r²SCAN predicts that Pb4Sn3Te7 [R3m] (-2.4% (0001) biaxial strain) has a lattice constant a of 4.456 Å, a lattice constant c of 80.42 Å, a density of 7.485 g/cm³, a mean distance to the nearest neighbour of 3.194 Å, a shortest distance from Pb to its first shell of neighbours of 3.229 Å and a longest distance from Pb to its first shell of neighbours of 3.247 Å. r²SCAN predicts that Ge7Si2C3 [P3m1] has a lattice constant a of 3.556 Å, a lattice constant c of 18.00 Å, a density of 5.058 g/cm³ and a mean distance to the nearest neighbour of 2.109 Å. r²SCAN gives D019 Mn3Ga [P63/mmc] a lattice constant a of 5.472 Å, a lattice constant c of 4.438 Å, a density of 6.767 g/cm³, a mean distance to the nearest neighbour of 2.709 Å and a shortest distance from Ga to another atom of 2.714 Å. In the lab, it shows a = 5.391, c = 4.348 Å. In the lab, Mn3Ga (tetragonal, I4/mmm) shows a density of 7.184 g/cm³ (300 K, from X-ray cell). r²SCAN gives pyrite-type PbO2 [Pa-3] a lattice constant a of 5.377 Å, a density of 10.22 g/cm³, a mean distance to the nearest neighbour of 2.196 Å, a shortest distance from Pb to its first shell of neighbours of 2.196 Å and a longest distance from Pb to its first shell of neighbours of 2.196 Å. As measured, PbO2 (plattnerite, P42/mnm) has a density of 9.64 g/cm³.